{"compound": "langbeinite-type Cs2Mg2W3O12", "method": "DFT-r2SCAN", "volume [Å³ per atom]": 17.1, "expt.": "volume = 16.94 Å³/atom (296 K, diffraction)"}
{"compound": "LaAg2Cd8In", "space_group": "I41/amd", "method": "DFT-r2SCAN", "energy of formation [eV per atom]": -0.21}
{"compound": "Ni7Ga2O10(-2 1 2) surface", "space_group": "P-1", "method": "r²SCAN+U", "ionization potential [eV]": 5.17}
{"compound": "Zn2P2O7", "space_group": "C2/c", "method": "DD-r²SCANH with spin-orbit coupling", "calculated band gap [eV]": 7.99}
{"compound": "Ba2AgAsSe", "space_group": "P63/mmc", "method": "DFT-HSE06", "volume [Å³ per atom]": 31.3}
{"compound": "RbHgI3", "space_group": "P21/c", "method": "r²SCAN+rVV10", "shear modulus [GPa]": 5, "Young's modulus [GPa]": 12}
{"compound": "K3SbO", "space_group": "P1", "method": "a fit to the RPA's screening (on r²SCAN's bands)", "inverse range of the screening [Å⁻¹]": 1.06}
{"compound": "cubic lanthanum dihydride", "method": "DFT-r2SCAN", "volume [Å³ per atom]": 15.2, "expt.": "volume = 15.09 Å³/atom (diffraction)"}
{"compound": "Ba8Mo8O31(O2)", "space_group": "P1", "method": "DFT-r2SCAN", "hole self-trapping energy [eV]": 1.26, "depth of the self-trapped hole's level [eV]": 2.50}
{"compound": "La11Cr4ThN20", "space_group": "P422", "method": "DFT-r2SCAN", "energy of formation [eV per atom]": -1.41}
{"compound": "MgTe", "space_group": "P63/mmc", "method": "r²SCAN+rVV10", "shear modulus [GPa]": 30, "Young's modulus [GPa]": 75}
{"compound": "Cr18Si5O33(CH3)5(BO3)", "space_group": "P3", "method": "r²SCAN+U+rVV10", "bulk modulus [GPa]": 39}
{"compound": "Mn10AlSi9N20", "space_group": "P1", "method": "DFT-r2SCAN", "shear modulus [GPa]": 96, "Young's modulus [GPa]": 247}
{"compound": "BaHgO2", "space_group": "P63/mcm", "system": "neutral Hg vacancy", "method": "r²SCAN+rVV10", "change of the net moment by a vacancy [μB]": 0.00}
{"compound": "BaRh2Bi2", "space_group": "P21/m", "method": "r²SCAN+rVV10", "volume [Å³ per atom]": 24.7}
{"compound": "PtAlGeIrTe2", "space_group": "P21/c", "method": "r²SCAN+D4", "energy of formation [eV per atom]": -0.55}
{"compound": "Sr2CoTaO6(1 0 0) surface", "space_group": "Fm-3m", "system": "no spin", "method": "DFT-r2SCAN", "surface energy [J/m²]": 1.44}
{"compound": "Th3AsN3", "space_group": "C2/m", "method": "DFT-r2SCAN", "density [g/cm³]": 9.32, "cohesive energy [eV/atom]": 6.87}
{"compound": "Sr5Al5Ge", "space_group": "P-6m2", "method": "r²SCAN+rVV10", "bulk modulus [GPa]": 40}
{"compound": "CaMgSi", "space_group": "P4/nmm", "method": "DFT-r2SCAN", "calculated band gap [eV]": 0.23, "expt.": "CaMgSi (Pnma): band gap = 0.26 eV (photoemission)"}
{"compound": "KGd(CO3)2(1 1 0) surface", "space_group": "Pmc21", "method": "DFT-r2SCAN", "ionization potential [eV]": 5.27}
{"compound": "Pt3Sc2Te3", "space_group": "Imm2", "method": "DFT-r2SCAN", "mean surface energy of the equilibrium shape [J/m²]": 0.81, "share of the equilibrium shape on its main form of face [%]": 22, "flatness of the equilibrium shape": 1.1, "elongation of the equilibrium shape": 1.06}
{"compound": "K2BaAl3Si3", "space_group": "P63/mcm", "method": "DFT-r2SCAN", "energy of formation [eV per atom]": -0.21}
{"compound": "WO2", "space_group": "R3m", "method": "r²SCAN+D4", "net moment [μB per atom]": 0.00}